DFT results

Within G₀W₀@HSE06, rock-salt calcium polonide (start: HSE06) is found to have a min. Eg^dir (G0W0, HSE06 start) of 3.14 eV and an Eg^dir − Eg (HSE06+G0W0) of 0.23 eV.

Within G₀W₀@HSE06, Ag2SnSeS2 (Imm2) (start: HSE06) is found to have a min. Eg^dir (G0W0, HSE06 start) of 0.75 eV and an Eg^dir − Eg (HSE06+G0W0) of 0.02 eV.

CdSnSbAs (Cc) (start: HSE06) was studied in G₀W₀@HSE06, where its min. Eg^dir (G0W0, HSE06 start) equals 0.16 eV and its Eg^dir − Eg (HSE06+G0W0) equals 0.00 eV.

Within G₀W₀@HSE06, ordered Hg0.75Cd0.25Te (P-43m) (start: HSE06) is found to have a min. Eg^dir (G0W0, HSE06 start) of 0.57 eV and an Eg^dir − Eg (HSE06+G0W0) of 0.00 eV.

Zn2Al2O5 (R3m) (start: HSE06) was studied in G₀W₀@HSE06, where its min. Eg^dir (G0W0, HSE06 start) equals 5.25 eV and its Eg^dir − Eg (HSE06+G0W0) equals 0.03 eV.

Within G₀W₀@HSE06, In4SbAs3 (P-43m) (start: HSE06) is found to have a min. Eg^dir (G0W0, HSE06 start) of 0.20 eV and an Eg^dir − Eg (HSE06+G0W0) of 0.00 eV.

GaGe2Sb (I-42d) (start: HSE06) was studied in G₀W₀@HSE06, where its min. Eg^dir (G0W0, HSE06 start) equals 0.43 eV and its Eg^dir − Eg (HSE06+G0W0) equals 0.00 eV.

Zr3O3N2 (Cmcm) (start: HSE06) was studied in G₀W₀@HSE06, where its min. Eg^dir (G0W0, HSE06 start) equals 4.92 eV and its Eg^dir − Eg (HSE06+G0W0) equals 0.19 eV.

Within G₀W₀@HSE06, MgTa2N3 (P63/mcm) (start: HSE06) is found to have a min. Eg^dir (G0W0, HSE06 start) of 0.17 eV and an Eg^dir − Eg (HSE06+G0W0) of 0.00 eV.

Within G₀W₀@HSE06, In3PTe3 (Pmn21) (start: HSE06) is found to have a min. Eg^dir (G0W0, HSE06 start) of 0.90 eV and an Eg^dir − Eg (HSE06+G0W0) of 0.00 eV.

Within G₀W₀@HSE06, YInTe2 (R-3m) (start: HSE06) is found to have a min. Eg^dir (G0W0, HSE06 start) of 1.65 eV and an Eg^dir − Eg (HSE06+G0W0) of 1.01 eV.

Within G₀W₀@HSE06, AgHgSbSe2 (P21/m) (start: HSE06) is found to have a min. Eg^dir (G0W0, HSE06 start) of 0.91 eV and an Eg^dir − Eg (HSE06+G0W0) of 0.19 eV.

When Sb2Se3 (Pnma) is measured, the smallest direct gap is 1.22 eV. rhombohedral antimony selenide (start: HSE06) was studied in G₀W₀@HSE06, where its min. Eg^dir (G0W0, HSE06 start) equals 0.42 eV and its Eg^dir − Eg (HSE06+G0W0) equals 0.00 eV.

When ZrSe2 (P-3m1) is measured, the smallest direct gap is 1.61 eV. zirconium diselenide (ZrSe2) (P-3m1) (start: HSE06) was studied in G₀W₀@HSE06, where its min. Eg^dir (G0W0, HSE06 start) equals 1.95 eV and its Eg^dir − Eg (HSE06+G0W0) equals 1.01 eV.

Measurements on InSb (sphalerite, F-43m) find a band gap of 0.17 eV (300 K, direct). Within G₀W₀@HSE06, wurtzite InSb (P63mc) (start: HSE06) is found to have a min. Eg^dir (G0W0, HSE06 start) of 0.39 eV and an Eg^dir − Eg (HSE06+G0W0) of 0.00 eV.

Experiment gives CdS (F-43m) a band gap of 2.41 eV (cubic). Within G₀W₀@HSE06, zinc-blende cadmium sulfide (start: HSE06) is found to have a min. Eg^dir (G0W0, HSE06 start) of 2.66 eV and an Eg^dir − Eg (HSE06+G0W0) of 0.00 eV.

In the lab, CdTe (F-43m) shows a band gap of 1.5 eV (zinc blende). Within G₀W₀@HSE06, cadmium telluride (CdTe) (start: HSE06) is found to have a min. Eg^dir (G0W0, HSE06 start) of 1.96 eV and an Eg^dir − Eg (HSE06+G0W0) of 0.00 eV.

Within G₀W₀@HSE06, Ba2GaSnN (P21/m) (start: HSE06) is found to have a min. Eg^dir (G0W0, HSE06 start) of 0.83 eV and an Eg^dir − Eg (HSE06+G0W0) of 0.54 eV.

Within G₀W₀@HSE06, sulvanite Cu3NbTe4 (P-43m) (start: HSE06) is found to have a min. Eg^dir (G0W0, HSE06 start) of 2.08 eV and an Eg^dir − Eg (HSE06+G0W0) of 0.47 eV.

Within G₀W₀@HSE06, BaDy2O4 (Pnma) (start: HSE06) (remark: 4f levels left out) is found to have a min. Eg^dir (G0W0, HSE06 start) of 5.82 eV and an Eg^dir − Eg (HSE06+G0W0) of 0.00 eV.

body-centered cubic silver phosphate (start: HSE06) was studied in G₀W₀@HSE06, where its min. Eg^dir (G0W0, HSE06 start) equals 2.87 eV and its Eg^dir − Eg (HSE06+G0W0) equals 0.14 eV.

Within G₀W₀@HSE06, Ag2HgSiSe4 (I-42m) (start: HSE06) is found to have a min. Eg^dir (G0W0, HSE06 start) of 1.23 eV and an Eg^dir − Eg (HSE06+G0W0) of 0.06 eV.